First-principles data

Formula & Symmetry & System & Method & Remark & Result & measured \\
\hline
tetragonal barium strontium hafnium oxide BaSrHf2O6 & P4/mmm, tetragonal & - & PBEsol & - & density 8.019 g/cm³; mean distance to the nearest neighbour 2.224 Å; lattice constant a 4.125 Å; lattice constant c 8.249 Å; mean distance from the Hf site to its 6 nearest neighbours 2.063 Å & - \\
LaHg2 & P6/mmm & -3% biaxial strain in the (0001) plane, other dimensions held & PBE & doubtful: differences from other cells or methods may come from unequal k-meshes, smearings or other settings & lowest optical phonon at the zone centre (negative if imaginary) 43.80 cm⁻¹ & - \\
rhombohedral ordered AlP0.5As0.5 & R3m, rhombohedral & - & PBE & - & calculated smallest direct gap 2.105 eV & - \\
rhombohedral In3B2P2As3 & R3m, rhombohedral & - & MACE-MPA-0 (machine-learned potential) & - & lowest optical phonon at the zone centre (negative if imaginary) 26.56 cm⁻¹ & - \\
Mg2Be2TeSe3 & R3m & - & PET-OMat-S (machine-learned potential) & - & bulk modulus 49 GPa & - \\
trigonal Ni-Co-Pd compound NiCo5Pd2 & P3m1, trigonal & (0001) plane strained biaxially by -1.5% & PBE & - & calculated band gap 0.00 eV & - \\
SnMgO2 & - & sheet & PBE & doubtful & electron affinity 3.01 eV & - \\
monoclinic yttrium scandium nitride YSc2N3 & C2/m, monoclinic & (100) plane strained biaxially by +1% & PBE & - & longest distance from Sc to its first shell of neighbours 2.345 Å; strain normal to the (100) plane -0.435 % & - \\
W3MoSe8 & Pmm2 & +2% biaxial strain in the (010) plane & GFN1-xTB (tight binding) & - & energy relative to the unstrained cell 8.826 meV/atom; mean in-plane stress, positive in tension 3.556 GPa & - \\
rhombohedral HfZrNO & R3m, rhombohedral & - & PBE & - & volume 12.0 Å³ per atom & - \\
monoclinic AuTeI & P2_1/c, monoclinic & (010) plane strained biaxially by -1.5% & PBE+D3(BJ) & - & energy relative to the unstrained cell 1.324 meV/atom; mean in-plane stress, positive in tension -0.440 GPa & - \\
orthorhombic barium strontium zirconium oxide BaSrZr2O6 & Amm2, orthorhombic & - & PBE0@PBE & - & calculated band gap 5.79 eV & - \\
chromium selenide Cr3Se4 & - & sheet & RPBE & - & calculated band gap 0.00 eV & - \\
monoclinic cesium manganese vanadium oxide CsMnV2O7 & P2/c, monoclinic & - & PBE+U & - & lattice constant a 8.865 Å; lattice constant b 5.115 Å; lattice constant c 7.026 Å; β of the conventional cell 100.2 ° & - \\
Pb2HfTiO6 & I4/m & +1.6% biaxial strain in the (001) plane & PBEsol & - & lattice constant a 5.728 Å; lattice constant c 7.984 Å; density 9.341 g/cm³; mean distance to the nearest neighbour 2.118 Å; shortest distance from Hf to its first shell of neighbours 2.052 Å; longest distance from Hf to its first shell of neighbours 2.089 Å & - \\
orthorhombic lithium vanadium selenide Li2VSe2 & Fmm2, orthorhombic & - & PBEsol & - & density 3.700 g/cm³; mean distance to the nearest neighbour 2.503 Å; lattice constant a 8.124 Å; lattice constant b 8.387 Å; lattice constant c 11.74 Å & - \\
TiSnS2Se2 & - & sheet, fixed HfSnS2Se2 cell & HSE03 & doubtful: this k-mesh is coarse for a metal & ionization potential 6.44 eV & - \\
monoclinic Zn2SnGeO6 & C2/m, monoclinic & +2% [001] uniaxial strain & rigid-ion Morse (force field) & - & volume 11.7 Å³ per atom & - \\
tetragonal zinc lanthanum mercury selenide ZnLa4HgSe8 & I-4, tetragonal & (001) plane strained biaxially by -1% & PBE & - & mean electron effective mass 0.36 electron masses & - \\
LiI & Fm-3m & - & PBEsol0 & - & calculated band gap 5.92 eV & band gap 6.4 eV \\
cubic BaTiO3 & - & - & B3LYP & - & calculated band gap 3.39 eV & band gap 3.41 eV (thermal gap from high-temperature equilibrium conductivity (above 600 C), conductivity minimum vs PO2) \\
GeSi3 & R3m & at 2 GPa & Tersoff (force field) & - & lowest optical phonon at the zone centre (negative if imaginary) 143.9 cm⁻¹ & - \\
CdI2-type SnSe2 & - & - & PET-OMat-S+D3(BJ) (machine-learned potential) & - & volume 25.7 Å³ per atom & volume 25.73 Å³/atom (diffraction) \\
4H-ZnS & - & (0001) plane strained biaxially by +3.6% & SevenNet-0 (machine-learned potential) & - & energy relative to the unstrained cell 21.40 meV/atom; mean in-plane stress, positive in tension 4.483 GPa & - \\